Computed values

1. (110) α-tungsten silicide surface, 9.1 Å film: DFT (PBEsol) work function 4.42 eV [experiment: WSi2 (I4/mmm): work function 4.62 eV]
2. TaMoSe₄ (Cm), two-dimensional crystal, 2 layers: PBE+D3(BJ) work function 5.41 eV
3. NiSiAs (F-43m), (110) surface, 5.9 Å film: revPBE work function 4.65 eV
4. (110) WMo₆ surface (C2/m), 8.7 Å film: WC work function 4.41 eV
5. In₂SbBi (P4mm), two-dimensional crystal, 2 layers: rVV10 work function 4.86 eV
6. rock-salt ScN (Fm-3m), (001) surface, 18.1 Å film: DFT (PBE) work function 3.58 eV
7. CuO (P42/mmc), (101) surface, 5.0 Å film: DFT (r2SCAN) work function 5.67 eV [experiment: CuO (tenorite, C2/c): work function 5.3 eV]
8. (100) RhCuAl₄ surface (I422), 12.0 Å film: DFT (LDA) work function 4.43 eV
9. (010) IrMoO₅ surface (Amm2), 7.9 Å film: revPBE work function 5.06 eV
10. (010) PdNiGe₂ surface (P2₁/m), 5.2 Å film: vdW-DF work function 4.33 eV
11. TaS2 (R-3m), sheet, 4 layers: rev-vdW-DF2 work function 5.27 eV [experiment: TaS2 (P63/mmc): work function 5.6 eV]
12. cobalt metal (Co) (Fm3̄m), (111) surface, 22.1 Å film: DFT (PBEsol) work function 5.18 eV [experiment: Co (fcc, Fm-3m): work function 5 eV]
13. (010) CoCuSi₂ surface (Pmc2₁), 16.9 Å film: AM05 work function 3.87 eV
14. (010) CoNiGeSi surface (Pmc2₁), 17.5 Å film: DFT (LDA) work function 4.64 eV
15. rutile CrO2 (P42/mnm), (100) surface, 8.9 Å film: DFT (PBE) work function 6.12 eV
16. ScAg2, (100) film, about 7 Å thick, with Au for the outermost Ag: DFT (PBEsol) work function 3.93 eV
17. MnAs (Pnma), (100) surface, 5.4 Å film: DFT (PBE) work function 4.55 eV
18. MoReSe4 (Pmma), sheet, 1 layer: DFT (LDA) work function 4.60 eV
19. Ag₂NiSn, thin (100)-oriented layer, about 9 Å thick (on the ordered crystal's own axes), with Au for the outermost Ni: DFT (PBE) work function 4.65 eV
20. NiAs-type PtSn (P63/mmc), (10-10) surface, 14.3 Å film: DFT (PBEsol) work function 4.38 eV
21. MoTe2 (P21/m), sheet, 2 layers: DFT (PBE) work function 4.47 eV [experiment: MoTe2 (1T' (monoclinic), P21/m): work function 4.5 eV (film, UPS)]
22. (100) TiMo₆ surface (C2/m), 8.9 Å film: DFT (PBE) work function 4.03 eV
23. W4Re (R-3m), (0001) surface, 9.1 Å film: DFT (PBE) work function 4.05 eV
24. ZrTiSi₂, thin (100)-oriented layer, about 8 Å thick (on the ordered crystal's own axes): DFT (r2SCAN) work function 3.71 eV
25. potassium metal (K), thin (001)-oriented layer, about 8 Å thick: PW91 work function 2.14 eV
26. (100) Ba₂Mn₂OSe₂F₂ surface (I4/mmm), 8.5 Å film: DFT (PBEsol) work function 2.96 eV
27. TiSnSe₂Te₂ (Pm), two-dimensional crystal, 2 layers: rev-vdW-DF2 (remark: doubtful) work function 5.41 eV
28. (010) Pt₂In₃Al surface (Cmmm), 12.5 Å film: DFT (PBEsol) work function 4.56 eV
29. (110) TaNbTc₂ surface (Fm3̄m), 4.5 Å film: DFT (PBE) work function 4.41 eV
30. Ta4InTe4Se4 (F-43m), (001) surface, 11.2 Å film: DFT (PBE) work function 4.55 eV
31. HfTiN2 (P4/mmm), (110) surface, 4.4 Å film: DFT (PBE) work function 2.36 eV
32. rock-salt ZrN (Fm-3m), (001) surface, 13.7 Å film: DFT (LDA) work function 2.65 eV [experiment: ZrN (Fm-3m): work function 3.9 eV]